| Compound | Symmetry | System | Theory | Remark | Calculated VBM–CBM gap [eV] | experiment |
|---|---|---|---|---|---|---|
| SnZrV2Se8 | P2/m | at 1 GPa | r2SCAN+D3(BJ) | - | 0.0 | - |
| chalcopyrite AgInSe2 | I-42d | ε = +2.4% along [001], all other strain components zero | GW (G0W0 from HSE06) | - | 1.0 | unstrained AgInSe2 (chalcopyrite, I-42d): band gap = 1.24 eV |
| La3AsS3 | P21/m | -1.6% uniaxial strain along [001] | HSE06 | - | 0.8 | - |
| Li2Bi2O2SSe | P4mm | - | LDA | - | 1.3 | - |
| ordered Cd0.8Zn0.2O | R3m | at 8 GPa | HSE06 | - | 1.0 | Cd0.8Zn0.2O (alloy, Fm-3m): optical gap = 2.52 eV (film, Optical gap) |
| cubic LaAlO3 | Pm-3m | +2% biaxial strain in the (001) plane, other dimensions held | GW (G0W0 from PBE) | - | 4.5 | unstrained LaAlO3 (R-3c): band gap = 5.6 eV (single crystal, optical measurement) |
| Ba2SrZr2SnO9 | P-3m1 | - | r2SCAN | - | 4.4 | - |
| alpha-tetrathiafulvalene (C6H4S4) | - | +1% (001) biaxial strain | r2SCAN+D3(BJ) | - | 1.5 | - |
| Ba2In2O5 | Ima2 | ε = +2% along [010], all other strain components zero | HSE06 | - | 2.1 | Ba2In2O5 (Ima2): optical gap = 2.94 eV (at an unstated temperature, by diffuse reflectance spectroscopy, on a polycrystal) |
| Lu6TeO12 | R-3 | - | HSE06 | - | 4.6 | - |
| BaSi2 | P4332 | +2.4% (001) biaxial strain | GW (G0W0 from r2SCAN) | doubtful | 0.3 | unstrained BaSi2 (phase not stated): band gap = 1.3 eV (approximate value) |
| WS2 | - | sheet | PBEsol | - | 1.9 | - |